Simulation summary

1. La2NiTiO6 (P4/mmm): CHGNet 0.3.0 (machine-learned potential) VRH shear modulus G 52.64 GPa, Young's modulus (Voigt–Reuss–Hill average) 142.7 GPa, elastic constant C11 296.1 GPa, elastic constant C12 101.9 GPa, elastic constant C13 105.8 GPa, elastic constant C33 261.9 GPa
2. Ge2Si3 (C2/m), -2.4% biaxial strain in the (001) plane: GFN1-xTB (tight binding) cell volume per atom 22.3 Å³ per atom
3. Mg2SiGeN4 (Pc): GGA-PBEsol cell volume per atom 11.2 Å³ per atom
4. MgGeI4, freestanding sheet, fixed CdGeI4 cell: PET-OMat-S (machine-learned potential) (remark: without LO-TO splitting) highest phonon wavenumber at q = 0 (without LO–TO splitting) 223 cm-1
5. cubic perovskite KMgF3 (Pm-3m): GGA-PBE density ρ 3.019 g/cc, avg. NN distance r_NN 2.191 Å, lattice constant a 4.046 Å, avg. NN distance at the Mg site (6 neighbors) 2.023 Å; vs expt.: density 3.188 g/cm³ (cubic perovskite, 293 K, X-ray density), a = 3.973 Å (perovskite, pseudocubic one-formula cell)
6. Au4PbP10 (R3m): HSEsol (remark: doubtful: the step to a band edge, which was taken from another method's bands, may not hold here) calculated direct gap E_g,dir 1.333 eV
7. YGaO3 (R3c): r²SCAN cell volume per atom 11.2 Å³ per atom
8. Ag2Cu3NiSn2 (Pm): GGA-PBE cell volume per atom 16.0 Å³ per atom
9. SrFCl (P4/nmm), fixed BaFCl cell: HSE06@PBE calculated band-gap energy 6.36 eV
10. platinum(IV) selenide, freestanding sheet, ε_yy = +4%, other strain components zero, y in-plane and ⊥ shortest lattice vector: HSE06@PBE calculated band-gap energy 1.76 eV
11. aluminium tantalate (P-4m2): GGA-PBE lattice constant a 3.405 Å, c-axis lattice parameter 5.199 Å, density ρ 7.494 g/cc, avg. NN distance r_NN 1.913 Å; vs expt.: AlTaO4 (alumotantite, Pbcn): density 7.47 g/cm³
12. LiSbSe2 (P3m1): GGA-PBEsol cell volume per atom 28.0 Å³ per atom
13. ZrGe5N8 (R-3m): PET-OMat-S+D3(BJ) (machine-learned potential) VRH shear modulus G 140.2 GPa, Young's modulus (Voigt–Reuss–Hill average) 341.2 GPa, elastic constant C11 429.6 GPa, elastic constant C12 98.64 GPa, elastic constant C13 94.98 GPa, elastic constant C33 376.4 GPa
14. La2SSe2 (P-6m2), +1.2% (10-10) biaxial strain: GGA-PBE frequency of the lowest Γ-point optical mode (negative values denote imaginary frequencies) -57.25 cm-1
15. Fe2Ni (I4/mmm), -0.8% (001) biaxial strain: GGA-PBE (001) out-of-plane strain 0.709 %
16. tetragonal strontium nickel molybdate: r²SCAN maximum site-projected spin moment 1.671 μ_B; vs expt.: ordered moment 1.92 μB (for Ni, 2 K, neutron powder diffraction)